Q: What does hybrid DFT (HSE06) give for ν-dysprosium borate (P1̄, #2) (remark: 4f levels left out)?
A: The calculated band gap E_g is 7.26 eV.

Q: What does DD-r²SCANH with spin-orbit coupling give for Li₂MgSiSe₄ (I4̄, #82)?
A: The calculated band gap E_g is 4.62 eV.

Measurements on GeAs (monoclinic layered, C2/m) find a band gap of 0.8 eV (single crystal, 77 K, scanning tunnelling spectroscopy).
Q: What does hybrid DFT (HSE06) give for GeAs (germanium arsenide) (P6₃mc, #186)?
A: The calculated band gap E_g is 0.00 eV.

Q: What does DD-r²SCANH with spin-orbit coupling give for Rb₂As₃ (Fmmm, #69)?
A: The calculated band gap E_g is 1.46 eV.

When Cd(OH)2 (P-3m1) is measured, the band gap is 4.45 eV (nanostructure, 40 nm, optical absorption).
Q: What does hybrid DFT (HSE06) give for Cd(OH)₂ (cadmium hydroxide) (Fdd2, #43)?
A: The calculated band gap E_g is 3.21 eV.

In the lab, LiLuMo2O8 (scheelite-type, I41/a) shows a band gap of 3.58 eV.
Q: What does r²SCANh give for LiLuMo₂O₈ (P2, #3)?
A: The calculated band gap E_g is 3.91 eV.

Task: estimate the r²SCAN+rVV10 result for Co₂S₇ (P2₁/m, #11).
Answer: calculated band gap E_g 0.61 eV

Q: What does DFT (PBE) give for LiSi₂B (C222₁, #20)?
A: The calculated band gap E_g is 0.00 eV.